{"formula": "monoclinic K5AuI3Br", "sg": "Cm", "xc": "DFT-PBEsol", "average electron effective mass [m₀]": 0.92}
{"formula": "trigonal FrKAg2Te2", "sg": "P-3m1", "xc": "MVS", "reciprocal of the direction-averaged inverse hole effective mass [m₀]": 0.286}
{"formula": "orthorhombic TaAlB", "sg": "Cmcm", "case": "in the MoAlB lattice", "xc": "DFT-PBEsol", "electronic density of states near the Fermi level (within about 0.2 eV) [states/eV per atom]": 0.344, "Drude plasma energy ħω_p averaged over directions [eV]": 5.154, "(ρλ)_avg over directions [10⁻¹⁶ Ω m²]": 11.77}
{"formula": "tetragonal Ba4ZnO5", "sg": "I4", "xc": "rigid-ion Morse (force field)", "remark": "doubtful: it relaxed to a cell whose proportions differ from the given one's by over 8%", "min. optical phonon freq. at Γ (imag. as negative) [cm-1]": -108.2}
{"formula": "trigonal Sc3GeTe2", "sg": "P-3m1", "xc": "DFT-r2SCAN", "calculated density [g/cm³]": 5.304, "average nearest-neighbor distance [Å]": 2.827, "lattice parameter a [Å]": 4.057, "unit-cell parameter c [Å]": 10.16, "Sc-site bond length averaged over the 6 nearest neighbours [Å]": 2.896}
{"formula": "trigonal Sn2PtS6", "sg": "P-3m1", "xc": "r²SCAN+rVV10", "V/N [Å³/atom]": 21.6}
{"formula": "Zn5S4Se", "sg": "R3m", "xc": "optB88-vdW", "remark": "doubtful: it includes the strain energy of another functional's geometry", "ΔHf [eV atom⁻¹]": -0.89}
{"formula": "monoclinic Ga4NAs3", "sg": "Cm", "xc": "DFT-r2SCAN", "⟨dNN⟩ for Ga [Å]": 2.127}
{"formula": "monoclinic LaCuSe2", "sg": "C2/m", "xc": "MS1", "remark": "doubtful: it includes the strain energy of another functional's geometry", "ΔHf [eV atom⁻¹]": -1.33}
{"formula": "monoclinic Mg2HgSeTe2", "sg": "Cm", "case": "in the Cd2HgSeTe2 lattice", "xc": "DFT (LDA)", "calculated electronic band gap [eV]": 0.70}
{"formula": "high-temperature hexagonal barium aluminate", "case": "[1-100] axis strained uniaxially by -1.5%", "xc": "DFT-HSE06", "mean ε_trans [%]": 0.391}
{"formula": "orthorhombic La2AgAu", "sg": "Amm2", "xc": "PET-MAD-S 1.6 (machine-learned potential)", "min. optical phonon freq. at Γ (imag. as negative) [cm-1]": 63.98}
{"formula": "hexagonal V4InSiC2", "sg": "P-6m2", "xc": "DFT-PBEsol", "min. optical phonon freq. at Γ (imag. as negative) [cm-1]": 83.40, "phonon-limited in-plane resistivity ρab at 300 K [μΩ-cm]": 19.64, "phonon-limited resistivity along the c axis at 300 K [μΩ-cm]": 76.75, "electron-phonon interaction constant lambda": 0.288, "electronic MFP λe (T = 300 K) [nm]": 5.741}
{"formula": "anti-NiAs-type niobium nitride", "case": "[0001] axis strained uniaxially by +1.6%", "xc": "BEEF-vdW", "V/N [Å³/atom]": 10.9, "experiment": "unstrained NbN (P63/mmc): volume 10.55 Å³/atom (diffraction)"}
{"formula": "tetragonal CaAuAgGe2", "sg": "I-4m2", "xc": "DFT-r2SCAN", "V/N [Å³/atom]": 20.3}
{"formula": "Na2CdCl2Br2", "sg": "I4/mmm", "xc": "PET-OMat-S+D3(BJ) (machine-learned potential)", "V/N [Å³/atom]": 28.5}